HSE06 run on SnSrO₃ in #63 finished: theoretical band gap = 4.13 eV [expt.: SnSrO3 (perovskite, Pnma): optical gap 4.06 eV]
r2SCAN run on FeSi-type AlPt finished: theoretical band gap = 0.00 eV [expt.: band gap 0 eV (a metal, no gap)]
DD-RSH-CAM run on NaLuAs2O7 in C2 finished: theoretical band gap = 8.20 eV
HSE06 run on In3AlP2Sb2 in P3m1 finished: theoretical band gap = 0.00 eV